MACE-MPA-0 (machine-learned potential) predicts that tetragonal Ca4PSbO (I4mm) has a modulus of rigidity (Hill average) of 34.35 GPa, an E_Hill of 82.89 GPa, a c11 of 95.09 GPa, a c12 of 31.78 GPa, a c13 of 20.28 GPa and a c33 of 89.87 GPa.

DFT (PBE) gives zinc-blende CdS a modulus of rigidity (Hill average) of 17.35 GPa, an E_Hill of 46.99 GPa, a c11 of 66.84 GPa, a c12 of 47.38 GPa and a c44 of 25.54 GPa. When CdS (P63mc) is measured, the shear modulus is 15 GPa. When CdS (hexagonal, P63mc) is measured, the Young's modulus is 42 GPa (293 K, polycrystal average from single-crystal data).

Stillinger-Weber (force field) gives wurtzite HgSe (P63mc) a modulus of rigidity (Hill average) of 18.83 GPa, an E_Hill of 50.37 GPa, a c11 of 78.13 GPa, a c12 of 40.25 GPa, a c13 of 36.43 GPa and a c33 of 81.94 GPa. When HgSe (F-43m) is measured, the shear modulus is 14.8 GPa (isotropic average of measured elastic constants).

MACE-MPA-0 (machine-learned potential) gives trigonal MgCd2ZnO4 (P3m1) a modulus of rigidity (Hill average) of 28.46 GPa, an E_Hill of 77.91 GPa, a c11 of 133.1 GPa, a c12 of 73.77 GPa, a c13 of 76.29 GPa and a c33 of 180.0 GPa.

PET-OMat-S (machine-learned potential) gives monoclinic Mo3Ru3Al5 (Cm) a modulus of rigidity (Hill average) of 72.16 GPa, an E_Hill of 188.6 GPa, a Hill-averaged Poisson ratio of 0.307, a longitudinal sound velocity v_l (polycrystalline) of 5.936 km/s, an aggregate shear-wave velocity V_S of 3.133 km/s and an elastic-constant Debye temperature T_D of 423.7 K.

PET-OMAD-S (machine-learned potential) gives hexagonal TiMoAlC (P-6m2) a modulus of rigidity (Hill average) of 108.1 GPa, an E_Hill of 263.9 GPa, a c11 of 285.6 GPa, a c12 of 89.22 GPa, a c13 of 95.40 GPa and a c33 of 288.7 GPa.

MACE-MPA-0 (machine-learned potential) predicts that YAs3O8 (Cm) has a modulus of rigidity (Hill average) of 72.38 GPa, an E_Hill of 161.9 GPa, a Hill-averaged Poisson ratio of 0.119, a longitudinal sound velocity v_l (polycrystalline) of 5.622 km/s, an aggregate shear-wave velocity V_S of 3.698 km/s and an elastic-constant Debye temperature T_D of 533.4 K.

PET-MAD-S 1.6 (machine-learned potential) predicts that hexagonal NbSi2 has a modulus of rigidity (Hill average) of 146.5 GPa, an E_Hill of 337.8 GPa, a c11 of 340.7 GPa, a c12 of 45.63 GPa, a c13 of 75.00 GPa and a c33 of 395.3 GPa. Experimentally, it has a shear modulus of 153.2 GPa (single crystal, resonant ultrasound spectroscopy), a Young's modulus of 362 GPa, a C11 of 380.2 GPa (single crystal, resonant ultrasound spectroscopy), a C12 of 75.9 GPa (single crystal, resonant ultrasound spectroscopy), a C13 of 88.3 GPa (single crystal, resonant ultrasound spectroscopy) and a C33 of 468 GPa (single crystal, resonant ultrasound spectroscopy).